First-principles data

We ran DFT-r2SCAN on ZrTi3GaAl3 (Pm, No. 6) and found that its mean atomic volume is 16.7 Å3/atom.
When In2SeS (P-3m1, No. 164) is calculated with SevenNet-0+D3(BJ) (machine-learned potential), the mean atomic volume is 28.0 Å3/atom.
When LiNbO2 (P63/mmc, No. 194) is calculated with SevenNet-l3i5 (machine-learned potential), the mean atomic volume is 9.9 Å3/atom. Experiment gives it a volume of 9.66 Å³/atom (diffraction).
We ran SevenNet-l3i5 (machine-learned potential) on MgInGaO4 (Imma, No. 74) and found that its mean atomic volume is 12.0 Å3/atom.
When LuZr (Cm, No. 8) is calculated with PET-OMat-S (machine-learned potential), the mean atomic volume is 25.9 Å3/atom.
We ran DFT-PBEsol on Hf3N2O3 (Cmcm, No. 63) and found that its mean atomic volume is 13.8 Å3/atom.
When Nb2AlC MAX phase (P63/mmc, No. 194) is calculated with DFT-r2SCAN, the mean atomic volume is 14.5 Å3/atom.
When Ca2HfGeO6 (Fm-3m, No. 225) is calculated with MACE-MPA-0 (machine-learned potential), the mean atomic volume is 12.2 Å3/atom.